AcInGa (P63mc), (11-24) surface
functional: r²SCAN+rVV10
surface energy: 1.10 J/m²

cubic perovskite KTO, temperature: 300
functional: Boltzmann equation in the hybrid HSE06
mean lattice thermal conductivity in HSE06 at 300 K: 6.4 W/(m K)
lattice thermal conductivity in its worst direction at 300 K by the Boltzmann equation in HSE06: 6.43 W/(m K)
ratio of the best direction's lattice thermal conductivity to the worst's at 300 K by the Boltzmann equation in HSE06: 1.00
mean width of the phonons, as a share of their frequency, at 300 K by the Boltzmann equation in HSE06: 4.74 %
share of the lattice thermal conductivity that is tunnelling between modes at 300 K by the Boltzmann equation in HSE06: 9.98 %
experiment: thermal conductivity = 13.1 W/(m K) (300 K)

SnGeSe2 (R3m), temperature: 300, bands: hse06, carriers: holes, doping: 19
functional: r²SCAN's bands fitted to HSE06's (with spin-orbit coupling)
band gap of the bands used, in HSE06 with spin-orbit coupling: 0.45 eV

MgBi2 (I4/mmm)
functional: optB86b-vdW
magnetic moment: 0.00 μB per atom

Li7MgCu4Ge3Si (P-42m)
functional: r²SCAN+rVV10, from the optical spectrum
plasma energy of the free electrons: 6.07 eV

Cs2HgCd3Te5 (P-1)
functional: r²SCAN
shear modulus: 7 GPa
Young's modulus: 18 GPa

Ti2B2C (P63/mmc)
functional: PBEsol
calculated band gap: 0.00 eV

SrCa2Sn3N6 (P-3m1)
functional: r²SCAN+rVV10
density: 6.28 g/cm³
energy above competing phases: 24 meV/atom
cohesive energy: 4.43 eV/atom

Ta3Ru2 (R-3m)
functional: a learned potential
cost of the cheapest exchange of two atoms by a learned potential, in cells that it relaxed and DFT didn't: -0.10 eV
height of the lowest other order in the smallest cells, or in any if it lies clearly below the crystal, by a learned potential, in cells that it relaxed and DFT didn't: -9 meV per atom

K2CdSnTeSeS2 (Cm)
functional: r²SCANh
electronic permittivity: 4.93
lowest optical vibration at Γ: 46 cm⁻¹
highest vibration at Γ, with the longitudinal shift: 352 cm⁻¹

zirconium dibromide (P63/mmc)
functional: r²SCAN
magnetic moment: 0.00 μB per atom

Li2SiP2 (Fdd2), carriers: both
functional: HSE06
electron mass in HSE06, in the lightest direction: 0.29 mₑ
electron mass in HSE06, in the heaviest direction: 0.62 mₑ
assured density-of-states mass of the electrons in HSE06: 0.42 mₑ
complexity factor of the electrons in HSE06: 1
assured complexity factor of the electrons in HSE06: 1
least vertical distance from the electrons' band to the next, near its edge, in HSE06: 0.18 eV

orthorhombic NiGe (Pnma)
functional: r²SCAN
phonon-limited resistivity at 300 K along the best direction: 9.76 μΩ cm

alpha-yttrium pyrosilicate
functional: r²SCAN
magnetic moment: 0.00 μB per atom

cesium selenite (P-3m1), temperature: 300
functional: Boltzmann equation in r²SCAN
mean width of the phonons, as a share of their frequency, at 300 K by the Boltzmann equation in r2SCAN: 58.05 %

Tm3O4F (R-3m), temperature: 300
functional: r²SCAN
lattice thermal conductivity in its best direction at 300 K by the Boltzmann equation in r2SCAN: 3.80 W/(m K)
mean lattice thermal conductivity with one isotope of each element at 300 K by the Boltzmann equation in r2SCAN: 3.40 W/(m K)
share of the heat-carrying phonons' scattering that is by four-phonon collisions at 300 K by the Boltzmann equation in r2SCAN: 15.0 %
free path beyond which half of the heat is carried at 300 K by the Boltzmann equation in r2SCAN: 10.5 nm
lattice thermal conductivity along a at 300 K by the Boltzmann equation in r2SCAN: 3.80 W/(m K)
lattice thermal conductivity along b at 300 K by the Boltzmann equation in r2SCAN: 3.80 W/(m K)

Ba3TiRuO6 (R-3c)
functional: PBEsol
shear modulus: 54 GPa
Young's modulus: 142 GPa

CuAu2TaTeSe3 (Cm)
functional: r²SCAN
magnetic moment: 0.00 μB per atom

Ca3Pr3Th2Zn4 (P4/mmm)
functional: r²SCAN
density: 5.88 g/cm³
states at Fermi level: 0.783 per eV per atom

Cs2Rb2Te3S3 (-211) (P1)
functional: r²SCAN+rVV10
surface energy: 0.32 J/m²

Fe8Co7Ni (Pm-3m)
functional: r²SCAN
volume: 11.4 Å³ per atom

silicon phosphide (310) (I4/m)
functional: r²SCAN
surface energy: 0.94 J/m²

Ti3Si (P63/mmc)
functional: r²SCAN, from the optical spectrum
plasma energy of the free electrons: 2.85 eV

ScHfTe3 (Imm2)
functional: r²SCAN
volume: 29.0 Å³ per atom